Simulation summary

GaHg2LiTe4 [I-4]
functional: HSE06
calculated Eg: 1.2 eV

Cd2MgTe3 [Cc], uniaxial strain ∥ [010]: +0.5%
functional: EV93
calculated Eg (direct): 1.806 eV

SnZn4Te4Se [Cm]
functional: PBEsol
volume: 29 A^3/atom

CrZr2HfC4 [P-1], ordered P-1 structure
functional: HSE06
calculated Eg: 0.0 eV

Ag4Mg2Eu [I4/mmm]
functional: r2SCAN
net magnetization: 1.0 μB per atom

LaAu2AlO4 [C2/m]
functional: PBEsol
calculated Eg: 1.2 eV

Ir2NpGe2 [I4/mmm]
functional: SevenNet-l3i5 (machine-learned potential)
remark: without LO-TO splitting
top zone-centre optical mode: 292 cm^-1

ThNa2As2 [P-3m1]
functional: HSE06
incompressibility: 46 GPa

ZnInCaSi2 [I-4m2]
functional: mBEEF
DOS within ~0.2 eV of EF: 0.268 states/eV per atom

SnF4 (tin tetrafluoride) [C2/c]
functional: vdW-DF-cx
volume: 12 A^3/atom
experiment: SnF4 (I4/mmm): volume = 13.01 Å³/atom (diffraction)

Fe5Co [Amm2]
functional: PET-OMat-S (machine-learned potential)
volume: 10 A^3/atom

NiFe3Ta2 [R-3m], 120° magnetic order
functional: LDA
net magnetization: 0.0 μB per atom

NbScLu2O7 [Cm]
functional: PBEsol
calculated Eg (direct): 4.117 eV

HgI (mercury(I) iodide) [I4/mmm], ε_biax = -1% in the (001) plane
functional: HSE06+D3
cell parameter a: 4.997 Å
c-axis length: 11.72 Å
theoretical density: 7.436 g/cm^3
average nearest-neighbor distance: 2.683 Å
minimum first-shell coordination distance d_min of Hg: 2.626 Å
largest Hg–ligand distance in the first coordination shell: 2.740 Å
experiment: unstrained HgI (D3_1 type, I4/mmm): a = 4.93, c = 11.64 Å; unstrained HgI (tetragonal, I4/mmm): density = 7.7 g/cm³ (X-ray density)

AlCu2Ti [Fm-3m]
functional: EAM (force field)
volume: 15 A^3/atom
experiment: volume = 13.66 Å³/atom (diffraction)

NbO2 (niobium(IV) oxide) [Fmm2]
functional: rVV10
volume: 13 A^3/atom
experiment: NbO2 (I41/a): volume = 11.68 Å³/atom (diffraction)

BiCuO2 [Pma2], at a pressure of 10 GPa
functional: r2SCAN+D3(BJ)
calculated Eg: 0.2 eV

Lu3S4 [I-43d]
functional: PBEsol
DOS within ~0.4 eV of EF: 0.527 states/eV per atom

ZnAg2SiTe4 [I-4]
functional: PBEsol
Debye temperature from elastic constants: 192.3 K

V2HfN [P4/nmm]
functional: PBEsol
calculated Eg: 0.0 eV

CrMoW2N4 [P-62m]
functional: r2SCAN
remark: doubtful
net magnetization: 0.2 μB per atom

GaPd2Ti2Sb [Ama2], at a pressure of 10 GPa
functional: PBEsol
hole effective mass (harmonic mean over directions): 1.019 m₀

Heusler GaCo2Fe, at a pressure of 4.5 GPa
functional: WC
net magnetization: 1.2 μB per atom
experiment: GaCo2Fe (Fm-3m) at ambient pressure: saturation moment per atom = 1.292 μB

Ca8Co [Fm-3m], +1.5% uniaxial strain along [110], other dimensions held
functional: r2SCAN+rVV10
calculated Eg: 0.0 eV